Crystal	Symmetry	Case	Method	Remark	Result	experiment
Fe2Ni	C2/m	(001) plane strained biaxially by -0.5%	PBEsol	-	net spin moment 1.77 Bohr magnetons per atom	-
Sr2TiZnO6	P4/mmm	-	MACE-MPA-0 (machine-learned potential)	-	incompressibility 119 GPa	-
BaMoSb2	I4/mmm	-	PBE	doubtful	density of states N(E) averaged over approximately E_F ± 0.2 eV 0.548 states/eV per atom	-
Cr3Pb	Pm-3n	lattice parameters set to Cr3Ga values	PBEsol	-	net spin moment 0.00 Bohr magnetons per atom	-
GeSi3	Pmn21	under biaxial strain of +3% in the (010) plane, other dimensions fixed	GFN1-xTB (tight binding)	without LO-TO splitting	highest Γ-point phonon frequency 388 cm-1	Si0.75Ge0.25 (diamond-type random alloy, Fd-3m): highest zone-centre phonon 502 cm⁻¹ (film, 300 K, Raman scattering)
SnSSe	Cc	-	GW (G0W0@LDA)	-	calculated E_g (direct) 2.434 eV	-
CdPbS2	R3m	-	PBE	-	lowest ω_opt(Γ) (< 0 if imaginary) 22.97 cm-1	-
HfSnS2Se2	P3m1	-3% biaxial strain in the (0001) plane	GLLB-SC	-	calculated E_g (direct) 1.718 eV	-
C15 HfV2	-	-	rVV10	doubtful: it includes the strain energy of another functional's geometry	formation energy 0.04 eV/atom	-
PtZnSb3	I4mm	-	PBE+D3(BJ)	-	lattice parameter along the a axis 3.594 Å; cell parameter along the c axis 16.53 Å; crystallographic density D_x 9.735 g/cc; average nearest-neighbour interatomic distance 2.806 Å	-
SrFCl	P63/mmc	lattice parameters set to SrFBr values	revPBE	-	lowest ω_opt(Γ) (< 0 if imaginary) -48.76 cm-1	-
SrAl2SnO6	P4/mmm	under an applied pressure of 8 GPa	PBEsol	-	mean atomic volume 9.9 Å³/atom	-
NaLuS2 (sodium lutetium sulfide)	R-3m	uniaxial strain ∥ [1-100]: +3%	PBE	-	strain energy 6.270 meV atom⁻¹; σ (uniaxial, tension positive) 2.962 GPa	-
SiGe	Pmma	-2% biaxial strain in the (010) plane	PBEsol	without LO-TO splitting	highest Γ-point phonon frequency 503 cm-1	Si0.5Ge0.5 (diamond-type random alloy, Fd-3m): highest zone-centre phonon 490 cm⁻¹ (film, 300 K, Raman scattering)
rock-salt BaS	Fm-3m	at 3 GPa	r2SCAN	-	mean atomic volume 31.2 Å³/atom	BaS (Fm-3m) at ambient pressure: volume 32.58 Å³/atom (diffraction)
Al4Sb3As	Amm2	-	HSE06@PBE	-	calculated E_g 1.00 eV	-